formula & symmetry & experiment & method & volume [Å³ per atom] \\
\hline
PtAuAl₄ & #123 & - & r2SCAN meta-GGA & 17.6 \\
NaGaI₄ & #82 & - & r2SCAN+rVV10 & 43.4 \\
CaPt₂Si & #140 & - & r2SCAN meta-GGA & 18.3 \\
LiPdBi & I4mm & - & r2SCAN+rVV10 & 18.3 \\
CaNi4Si & P-6m2 & - & r2SCAN meta-GGA & 13.6 \\
ScRuB4 & Cmmm & - & r2SCAN meta-GGA & 9.4 \\
Li₂CuN & #164 & - & r2SCAN meta-GGA & 10.7 \\
Ni₂Po₂Cl & #166 & - & r2SCAN meta-GGA & 21.9 \\
ScRh₄In₃ & #229 & - & r2SCAN meta-GGA & 16.4 \\
AgGaSiSe₄ & #82 & - & r2SCAN+rVV10 & 24.2 \\
MgAg₃ & #74 & MgAg3 (Pm-3m): volume = 17.34 Å³/atom (diffraction) & r2SCAN meta-GGA & 17.6 \\
NaBiTi2O6 & Amm2 & - & r2SCAN meta-GGA & 11.9 \\
Li2CuAl & P63/mmc & - & r2SCAN+rVV10 & 16.7 \\
Li₂BiSbS₄ & #8 & - & HSE06 hybrid DFT & 21.9 \\
SrRhTl₆ & #123 & - & r2SCAN meta-GGA & 28.8 \\
CaMg₄Sb₂Te₂ & #164 & - & optB86b-vdW & 27.5 \\